DFT results

* orthorhombic Au5Cr (Cmmm), under biaxial strain of -2.25% in the (001) plane, other dimensions fixed: r²SCAN+rVV10 computed band gap Eg 0.00 eV
* tetragonal Mo2ZrHfGe2 (I4mm): HSE computed band gap Eg 0.00 eV
* tetragonal HfY3Mg2 (P4/mmm): HSE computed band gap Eg 0.00 eV
* monoclinic Zn2Si2AsP3 (C2): r²SCAN50 computed band gap Eg 3.98 eV
* orthorhombic GaNi4Y (Cmmm): LDA (VWN) computed band gap Eg 0.00 eV
* orthorhombic MgAsTe (Pmn2_1): HISS computed band gap Eg 0.00 eV
* rhombohedral In7As2Sb5 (R3m), [11-20] axis strained uniaxially by -1.5%: GGA-PBEsol computed band gap Eg 0.00 eV
* monoclinic ScBi3S3Te3 (Pm): HSE06+D3(BJ) computed band gap Eg 1.23 eV
* tetragonal CuLa2LiO2S2 (P-4m2), (100) in-plane biaxial strain of -1.6%: HSE computed band gap Eg 3.27 eV
* tetragonal SnZnCuAgTe4 (I-4): HSE computed band gap Eg 0.42 eV
* rhombohedral SnPbSSe (R3m), (0001) in-plane biaxial strain of -3%: HSE computed band gap Eg 0.00 eV
* 3R-tantalum(IV) selenide (R3m), +4.5% [1-100]/[11-20] shear strain: rev-vdW-DF2 computed band gap Eg 0.00 eV; vs lab value: unstrained TaSe2 (R3m): band gap = 0 eV (a metal, no gap)
* TiRu2MoN4 (P3m1): HSEsol computed band gap Eg 0.00 eV
* NaLi2BiI6 (R3): HSE computed band gap Eg 3.51 eV
* orthorhombic lanthanum gallium oxide, (001) in-plane biaxial strain of -1.5%: optB88-vdW computed band gap Eg 3.60 eV; vs lab value: unstrained LaGaO3 (orthorhombic perovskite, Pnma): band gap = 4.4 eV
* TaPd2Cu (I4/mmm): r²SCAN computed band gap Eg 0.00 eV
* trigonal V4Te7Se (P3m1): r²SCAN+D3(BJ) computed band gap Eg 0.00 eV
* cubic GaNbO4 (gallium orthoniobate) (F-43m): HSE computed band gap Eg 6.57 eV
* LaCuS2 (P3m1): HSE computed band gap Eg 2.57 eV
* monoclinic BiScSb2Se2Te4 (Pm), (010) in-plane biaxial strain of +1.5%: HSE06+D3(BJ) computed band gap Eg 1.02 eV
* MgYPdSi2 (F222): HSE computed band gap Eg 0.00 eV
* tetragonal ScAsO4 (scandium orthoarsenate) (I4_1/a): Hartree-Fock computed band gap Eg 15.89 eV
* zircon-type bismuth orthovanadate, [100] axis strained uniaxially by +1.6%: LDA computed band gap Eg 2.66 eV
* monoclinic CaPbO3 (calcium metaplumbate) (C2/m): GGA-PBEsol computed band gap Eg 0.86 eV